Simulation summary

[r²SCAN+D3(BJ)-ATM] CaNbBi2O8 [Cmmm]: mean density of states in a window of roughly ±0.4 eV centred on E_F = 0.154 states/eV per atom
[B3PW91] magnesium titanium oxide Mg6TiO8 [Fm-3m]: computed largest spacing between adjacent energy levels near the Fermi level = 5.651 eV, computed HOMO-LUMO gap = 5.651 eV
[vdW-DF-cx] potassium lithium mercury fluoride KLiHgF6 [P312]: computed bandgap energy = 0.00 eV
[MS1] dibismuth tetroxide [C2/c], (1 1 0)-oriented surface, 15.4 Å film: computed bandgap energy = 0.00 eV; vs observed: bulk BiO2 (C2/c): optical gap = 2.0 eV (at an unstated temperature)